First-principles data

Crystal  Symmetry  Case  Method  Result  observed
InAlO3  P63/mmc  -  PET-OMAD-S (machine-learned potential)  lowest zone-center optical phonon frequency (negative if imaginary) 91.74 cm⁻¹  -
GaN (gallium mononitride)  #42  at 1.5 gigapascals  optB88-vdW  lowest zone-center optical phonon frequency (negative if imaginary) -49.77 cm⁻¹  -
In₂S₃ (diindium trisulfide)  -  two-dimensional crystal  PBE  lowest zone-center optical phonon frequency (negative if imaginary) -103.7 cm⁻¹  -
rock-salt PbSe  Fm-3m  +1% biaxial strain in the (111) plane  PBE  lowest zone-center optical phonon frequency (negative if imaginary) 17.23 cm⁻¹  -
B₃PAs₂  #44  ε_biax = +1.6% in the (100) plane  PET-MAD-S 1.6 (machine-learned potential)  lowest zone-center optical phonon frequency (negative if imaginary) 183.1 cm⁻¹  -
Th2BiN2  I4/mmm  at 2 GPa  r2SCAN  lowest zone-center optical phonon frequency (negative if imaginary) 57.51 cm⁻¹  -
NbWZnKO₆  #216  -  PET-OMat-S (machine-learned potential)  lowest zone-center optical phonon frequency (negative if imaginary) -48.26 cm⁻¹  -
Mn₂MgSe₃  #63  -  PET-OMat-S (machine-learned potential)  lowest zone-center optical phonon frequency (negative if imaginary) 59.65 cm⁻¹  -
Cs2CuScI6  Fm-3m  -  PET-MAD-S 1.6 (machine-learned potential)  lowest zone-center optical phonon frequency (negative if imaginary) -58.72 cm⁻¹  -
L10 NiFe  -  uniaxial strain ∥ [110]: -1%  EAM (force field)  lowest zone-center optical phonon frequency (negative if imaginary) 358.6 cm⁻¹  -
ScBN₂  #156  -  MACE-MPA-0 (machine-learned potential)  lowest zone-center optical phonon frequency (negative if imaginary) -111.2 cm⁻¹  -
ordered Cd₀.₅Zn₀.₅S₀.₅Se₀.₅  #156  -  PBE  lowest zone-center optical phonon frequency (negative if imaginary) 45.16 cm⁻¹  -
CuPt₂Mo₂  #107  -  SevenNet-0 (machine-learned potential)  lowest zone-center optical phonon frequency (negative if imaginary) 62.79 cm⁻¹  -
SrSnO3  Pm-3m  on the lattice of SrTiO3  PBEsol  lowest zone-center optical phonon frequency (negative if imaginary) 132.1 cm⁻¹; ε∞ (isotropic average) 3.956; direction-averaged n(0) 1.989; Δn (ne − no) 0.000  -
InAsN₂  #115  -  PET-OMAD-S (machine-learned potential)  lowest zone-center optical phonon frequency (negative if imaginary) 133.7 cm⁻¹  -
wurtzite zinc monoselenide  #186  -  PBE  lowest zone-center optical phonon frequency (negative if imaginary) 52.59 cm⁻¹  -
KLaSn2O6  P4/mmm  -  PBEsol  lowest zone-center optical phonon frequency (negative if imaginary) 34.52 cm⁻¹  -
Ga₂CCl₂  #164  -  rVV10  lowest zone-center optical phonon frequency (negative if imaginary) 55.94 cm⁻¹  -
In₃Mg  #221  -  PET-OMat-S (machine-learned potential)  lowest zone-center optical phonon frequency (negative if imaginary) 60.67 cm⁻¹  -
Al₂GaN₃  #156  -  PET-OMat-S (machine-learned potential)  lowest zone-center optical phonon frequency (negative if imaginary) 148.0 cm⁻¹  -
MgH2  Pa-3  -  PBEsol  lowest zone-center optical phonon frequency (negative if imaginary) 134.9 cm⁻¹; ε∞ (isotropic average) 4.861; direction-averaged n(0) 2.205; Δn (ne − no) 0.000  MgH2 (alpha, rutile type, P42/mnm): refractive index = 1.95 (at 589.3 nm, in the basal plane, optical measurement)
CuPt-ordered GaP₀.₅As₀.₅  -  at the lattice parameters of Al₂PAs  PBEsol  lowest zone-center optical phonon frequency (negative if imaginary) 69.67 cm⁻¹  -
ordered AlP₀.₅As₀.₂₅Sb₀.₂₅  #111  uniaxial strain ∥ [110]: -2.4%  GFN1-xTB (tight binding)  lowest zone-center optical phonon frequency (negative if imaginary) 44.65 cm⁻¹  -
ordered ZrSi₀.₅Ge₀.₅  #47  -  LDA  lowest zone-center optical phonon frequency (negative if imaginary) 87.05 cm⁻¹  -